| compound | symmetry | method | volume [Å³ per atom] | experimental value |
|---|---|---|---|---|
| Fe8HfY3 | R3m | DFT-r2SCAN | 16.0 | - |
| As2BaInRb2 | Pmc2_1 | r2SCAN+rVV10 | 33.8 | - |
| AsGa2Se4 | P4/nnc | r2SCAN+rVV10 | 24.9 | - |
| NbTa2Te6 | C2/m | r2SCAN+rVV10 | 27.4 | - |
| PPt5V | P4/mmm | DFT-r2SCAN | 15.1 | - |
| Au4CaPd | F-43m | DFT-r2SCAN | 19.3 | - |
| FeNiTe3 | P-6c2 | DFT-r2SCAN | 22.1 | - |
| Bi2MgSe4 | R-3m | r2SCAN+rVV10 | 26.7 | - |
| Pd3Pt4W | I4/mmm | DFT-r2SCAN | 15.2 | - |
| C2GaInMo4 | P-6m2 | DFT-r2SCAN | 13.9 | - |
| IrLaMg2 | Cmcm | DFT-r2SCAN | 23.0 | - |
| Fr2MnS4V | C2/c | r2SCAN+rVV10 | 30.6 | - |
| GaNNb2 | P6_3/mmc | DFT-r2SCAN | 13.8 | - |
| Zr6AuSn | Pm-3 | DFT-r2SCAN | 21.5 | - |
| Sc3Sn2 | P4/mbm | DFT-r2SCAN | 23.8 | - |
| Al4Ir3La2Pd | P-4m2 | DFT-r2SCAN | 19.0 | - |
| C10H15CaNO9P2 | P-1 | r2SCAN+rVV10 | 9.7 | - |
| C6H6BiCl4N3 | P-1 | r2SCAN+rVV10 | 14.5 | volume 15.19 Å³/atom (200 K, diffraction) |
| Be2Br6Mn | Ibam | r2SCAN+U+rVV10 | 27.8 | - |
| B2CrTi | Amm2 | DFT-r2SCAN | 9.2 | - |
| Cu3Pd6Ta | P2_1/m | DFT-r2SCAN | 14.2 | - |
| Sr3GaN3 | Pnma | DFT-r2SCAN | 17.1 | Sr3GaN3 (P63/m): volume 19.25 Å³/atom (235 K, diffraction) |
| CaNF | C2/m | DFT-r2SCAN | 13.6 | - |
| YMg5Ni | Cmcm | DFT-r2SCAN | 21.3 | - |